Calculated properties

Be4TeSe3 [Amm2] by PET-MAD-S 1.6 (machine-learned potential) → mixing energy relative to BeSe and BeTe in the P42/mnm structure 30.54 meV atom⁻¹
BeHgS₂ [Pmc2₁] by r2SCAN+SOC → harmonic mean of the directional hole effective masses 0.519 m₀
CrRh₂ [P6₃/mmc] by HSE06 → C33 521.0 GPa, C44 107.2 GPa, Hill-averaged Poisson ratio 0.262, longitudinal sound velocity vl (polycrystalline) 6.628 km/s, vt (polycrystal) 3.763 km/s, θD from the mean sound velocity 532.7 K
Ag₃AsS₄ [Pmn2₁] by HSE06 → crystal density 4.742 g cm⁻³, ⟨dNN⟩ 2.321 angstrom, a-axis length 7.919 angstrom, lattice constant b 6.993 angstrom, c-axis lattice parameter 6.661 angstrom, average nearest-neighbor distance around As (CN = 4) 2.187 angstrom; vs expt.: a = 7.801, b = 6.973, c = 6.567 Å (diffraction, on the paper's own axes)
B1 InN, uniaxial strain ∥ [111]: +0.5% by GFN1-xTB (tight binding) → volume per atom 14.4 Å^3/atom; vs expt.: unstrained InN (P63mc): volume = 15.39 Å³/atom (diffraction)
Ti₂Ru [P4/mmm] by PBEsol → basal-plane resistivity due to electron-phonon scattering at room temperature 32.89 μΩ-cm, ρc (phonon-limited, 300 K) 62.71 μΩ-cm, λep 0.735, electron mean free path λ (300 K) 3.653 nm
LiLaSe₂ [P3̄m1] by r²SCAN → harmonic mean of the directional hole effective masses 0.633 m₀
rhombohedral BaTiO3 [R3m] by r²SCAN (remark: without LO-TO splitting) → ω_max(Γ) 543 cm⁻¹; vs expt.: highest zone-centre phonon = 522 cm⁻¹ (single crystal, Raman scattering)